Simulation summary

compound & space group & system & functional & remark & result & lab value \\
\hline
TiSc2N3 & I4/mmm & - & HSE06 hybrid DFT & without LO-TO splitting & top optical phonon 635 cm-1 & - \\
Cd4ScZr3 & I4mm & - & OFR2 & - & volume 21.4 Å³/atom & - \\
Hg2Ge2P3Bi & C2 & - & DFT (PBEsol) & - & energy of formation 0.09 eV/atom & - \\
Al2TeS2 & Cc & - & DFT (PBEsol) & - & energy of formation -0.79 eV/atom & - \\
Hg2Pb2Se3Te & P3m1 & - & SevenNet-l3i5 (machine-learned potential) & without LO-TO splitting & top optical phonon 143 cm-1 & - \\
Cu2RbCs3P2 & Pm & - & mBEEF & - & computed smallest direct gap 1.349 eV & - \\
NbZr3N4 & Pm-3m & - & PET-MAD-S 1.6 (machine-learned potential) & - & highest zone-centre vibration of the computed cell 472.0 cm⁻¹ & - \\
wurtzite AlAs & P63mc & - & r2SCAN+D3(BJ) & - & volume 22.6 Å³/atom & AlAs (F-43m): volume = 22.67 Å³/atom (diffraction) \\
AgCd3Ta6 & Amm2 & - & PET-OMAD-S (machine-learned potential) & - & lowest optical phonon at the zone centre (negative if imaginary) 30.97 cm⁻¹ & - \\
Sc2PBi & P63/mmc & +1.5% biaxial strain in the (11-20) plane & DFT-LDA & doubtful: it relaxed to a cell whose proportions differ from the given one's by over 8% & volume 21.4 Å³/atom & - \\
Be4Na4As3P & Imm2 & - & r2SCAN meta-GGA & - & energy of formation -0.55 eV/atom & - \\
Ga3InAu4Hf4 & P-43m & - & DFT (PBEsol) & - & bulk modulus 134 GPa & - \\